| crystal | space group | system | theory | remark | result | measured |
|---|---|---|---|---|---|---|
| TiMn2B6 | R-3m | neutral interstitial hydrogen atom, 36-atom host supercell | DFT (r2SCAN) | - | average DOS within approximately ±0.4 eV of the Fermi level 0.292 states/eV per atom; near-E_F spin polarization 26.41 %; total spin moment per cell 22.82 μB; maximum local spin moment 2.877 μB | - |
| Cd2PCl | P3m1 | (11-20)-oriented surface, 8.6 Å thin film | DFT (PBEsol) | - | surface energy 0.21 J/m^2 | - |
| cubic InN | - | (110)-oriented surface, 8.8 Å thin film | MACE-MPA-0 (machine-learned potential) | - | surface energy 1.29 J/m^2 | - |
| Pb2PF | R-3m | - | PET-MAD-S 1.6 (machine-learned potential) | - | bulk modulus B_0 48 GPa | - |
| TaGeSi | P3212 | (0001)-oriented surface, 6.6 Å thin film | DFT (PBE) | doubtful: it includes the strain energy of another functional's geometry | surface energy 2.03 J/m^2 | - |
| CrCl3 | C2/m | sheet, 2 layers | HSE03 | - | calculated band-gap energy 3.62 eV | CrCl3 (C2/m): band gap 2.68 eV (film, 1 layer, 4.3 K, scanning tunnelling spectroscopy) |
| MoRu | P-6m2 | neutral molybdenum-on-ruthenium antisite defect, 36-atom host supercell | DFT (PBE) | - | average outward displacement of the defect's nearest neighbors 0.021 Å; maximum host-atom displacement Δr_max 0.028 Å | - |
| Sb2Se3 | Pnma | free-standing 2D crystal, 1L nanosheet | BLYP+D3 | - | formation energy from the elements -0.14 eV atom⁻¹ | - |
| CdO | Fm-3m | - | DFT (PBE) | - | bulk modulus B_0 126 GPa | bulk modulus 147 GPa (powder, high-pressure X-ray diffraction) |
| CuAl2-type CrSb2 | - | (101)-oriented surface, 4.3 Å thin film | DFT (PBE) | - | calculated band-gap energy 0.00 eV | bulk CrSb2 (marcasite, Pnnm): band gap 0.07 eV |
| PdInSn | P3m1 | neutral tin-on-indium antisite defect, 27-atom host supercell | DFT (PBE) | - | average outward displacement of the defect's nearest neighbors -0.016 Å; maximum host-atom displacement Δr_max 0.067 Å | - |
| HgZn7SeS7 | Pm | - | SevenNet-l3i5 (machine-learned potential) | - | bulk modulus B_0 63 GPa | - |
| Ga3Al3P2N4 | Cm | carbon atom occupying a phosphorus lattice site (next to 3 Al and 1 Ga), substitution level 1/6 | DFT (LDA) | doubtful: the moment doesn't fit the electron count, so bands are partly filled on this k-mesh | total spin moment per cell 0.876 μB; maximum local spin moment 0.311 μB | - |
| ScTaO4 | C2/c | neutral tantalum-site vacancy, 24-atom host supercell | DFT (PBE) | - | total spin moment per cell 5 μB; maximum local spin moment 0.953 μB | - |
| Sn3GeSi2N8 | Pm | neutral nitrogen-site vacancy (site 6 of 8), 28-atom host supercell | DFT (PBEsol) | doubtful | total spin moment per cell 0.116 μB; maximum local spin moment 0.024 μB | - |
| SnSi2Ge3 | Imm2 | - | PET-OMat-S (machine-learned potential) | - | lowest zone-center optical phonon frequency (negative if imaginary) 65.72 cm^-1 | - |